HSE06 hybrid DFT run on HTaO3 (R-3c) finished: theoretical band gap = 3.9 eV; vs observed: HTaO3 (phase not stated): optical gap 4.7 eV (powder, described as N-doped, UV-vis diffuse reflectance)
r2SCAN meta-GGA run on PbSrSn2O6 (P4/mmm) finished: bulk modulus = 169 GPa
DFT-LDA run on BiSbTe3, two-dimensional structure, biaxial in-plane strain ε = +0.8% finished: theoretical band gap = 0.7 eV
DFT (PBE) run on BaCaTi2O6 (Pmm2) finished: formation energy = -3.1 eV/atom
HSE06@PBE run on vacancy-ordered double perovskite Rb2SnBr6, (110)-plane biaxial strain: +1%, cell clamped out of plane finished: theoretical smallest direct gap = 2.350 eV
SevenNet-0 (machine-learned potential) run on La2NiZnS6 (R-3), under biaxial strain of +2% in the (0001) plane finished: energy relative to the unstrained cell = 5.229 meV/atom, mean in-plane stress, positive in tension = 2.124 GPa
DFT (PBE) run on OsSnTe (Pmn21) finished: formation energy = 0.0 eV/atom
MACE-MPA-0 (machine-learned potential) run on SrBi2O6 (P-31m), +1.5% axial strain in the [0001] direction finished: volume = 17 Å³/atom; vs observed: unstrained SrBi2O6 (P-31m): volume 15.77 Å³/atom (diffraction)
r2SCAN meta-GGA run on ZrSi3O8 (P-4m2) finished: formation energy = -3.1 eV/atom
PBE0@PBE run on ZnGeI6, two-dimensional structure finished: ionization energy = 7.2 eV
HSEsol run on TiSnSi2O8 (Immm) finished: theoretical band gap = 3.5 eV
DFT (PBEsol) run on Li2Mn2CoO8 (C2/m) (remark: doubtful) finished: volume = 10 Å³/atom
DFT (PBEsol) run on LaYLu2O6 (Pm), +1% uniaxial strain along [100] finished: volume = 14 Å³/atom
DFT (PBEsol) run on Co3Pt2Ni3 (Pm), +4.5% uniaxial strain along [010] finished: lattice constant a = 4.428 Å, lattice constant b = 2.697 Å, lattice constant c = 8.256 Å, density = 12.77 g/cm³, mean distance to the nearest neighbour = 2.463 Å, shortest distance from Co to its first shell of neighbours = 2.407 Å
PET-OMAD-S (machine-learned potential) run on Ti2Nb2Si3Ge (Pmm2) finished: bulk modulus = 132 GPa
DFT (PBEsol) run on InGaAl2N4 (Cm), +1.2% uniaxial strain along [010] finished: volume = 12 Å³/atom
DFT-LDA run on Pt4PdNi3Si8 (Pm), -0.8% biaxial strain in the (001) plane finished: lattice constant a = 5.350 Å, lattice constant b = 3.427 Å, lattice constant c = 11.71 Å, density = 9.959 g/cm³, mean distance to the nearest neighbour = 2.333 Å, shortest distance from Ni to its first shell of neighbours = 2.273 Å
rVV10 run on B4N3P (C2/m) finished: lattice constant a = 30.52 Å, lattice constant b = 2.648 Å, lattice constant c = 4.406 Å, density = 2.169 g/cm³, mean distance to the nearest neighbour = 1.507 Å, β of the conventional cell = 90.04 °
revPBE run on ordered GaTe0.5Se0.5, two-dimensional structure, biaxial in-plane strain ε = +1% finished: lowest optical phonon at the zone centre (negative if imaginary) = 44.09 cm⁻¹
DFT (PBE) run on MgCdZn2S4 (P3m1), +0.75% axial strain in the [11-20] direction finished: hole mass (harmonic mean over directions) = 0.529 m_e, energy relative to the unstrained cell = 0.206 meV/atom, uniaxial stress, positive in tension = 0.512 GPa
HSE06@PBE run on M'-YTaO4 finished: theoretical smallest direct gap = 6.379 eV; vs observed: YTaO4 (C2/c): optical gap 5.0 eV (single crystal, absorption edge from Tauc plots of polarized transmittance)
PET-OMat-S (machine-learned potential) run on CdZn2S3 (P3m1), +1.6% biaxial strain in the (0001) plane finished: energy relative to the unstrained cell = 4.092 meV/atom, mean in-plane stress, positive in tension = 1.802 GPa
DFT-LDA run on MoOs2Al (Fm-3m) finished: formation energy = -0.1 eV/atom
DFT-LDA run on Ti2Ni2AlSb (R3m), under biaxial strain of +1.6% in the (0001) plane (remark: doubtful) finished: hole mass (harmonic mean over directions) = 0.921 m_e